DFT results

Crystal	Symmetry	Case	experimental value	Theory	Atomic volume [A^3/atom]
CaCo2BP	I4mm	-	-	MS-B86bl	13.6
Zr2Sn	P6_3/mmc	-	-	GGA-PBEsol	21.4
Sn2Cd2Se3Te	Pm	-	-	r²SCAN	32.3
In2SnPb	I-4m2	+2% uniaxial strain along [010]	-	r²SCAN+rVV10	27.5
CaScZnGa	F-43m	-	-	SCAN+rVV10	20.7
ordered Ba2Sn0.5Si0.5Se4	Pm	-	-	GGA-PBEsol	30.6
CdAl2S4	P-42m	-	CdAl2S4 (I-4): volume 22.82 Å³/atom (diffraction)	r²SCAN	22.6
GaAl2N3	P6_3mc	-1% equibiaxial strain in (0001)	-	PET-OMat-S (machine-learned potential)	10.8
CsRbMgSe2	I-4m2	-	-	HSE	38.4
ordered HgS0.4Se0.4Te0.2	R3m	-	-	DFT-LDA	27.8
ordered YTe0.5Se0.5	R3m	uniaxial [11-20] strain of +0.75%	-	r²SCAN	26.7
Co3Ge	I4/mmm	-	-	CHGNet 0.3.0 (machine-learned potential)	11.2